DFT results

Formula	Space group	Case	Functional	Result	experiment
monoclinic Al1 As2 In4 P3	Cm	-	DFT (PBEsol)	length of lattice vector a 7.197 Å; lattice parameter b 4.155 Å; unit-cell parameter c 17.15 Å	-
cubic Pt3 V1	Pm-3m	-	DFT (PBEsol)	length of lattice vector a 3.868 Å; density 18.25 g/cm³; ⟨d_NN⟩ 2.735 Å; minimum interatomic distance 2.735 Å	a = 3.879 Å (diffraction)
trigonal Hg1 Se3 Sn1	P3m1	-	PBE+D3(BJ)	length of lattice vector a 3.984 Å; unit-cell parameter c 9.166 Å; density 7.331 g/cm³; ⟨d_NN⟩ 2.731 Å; mean interlayer distance 9.166 Å	-
Mg3Sn	-	(0001) film, about 10 Å thick	DFT-LDA	length of lattice vector a 6.196 Å; ⟨d_NN⟩ 3.058 Å; vertical distance between the top and bottom atoms 7.725 Å	-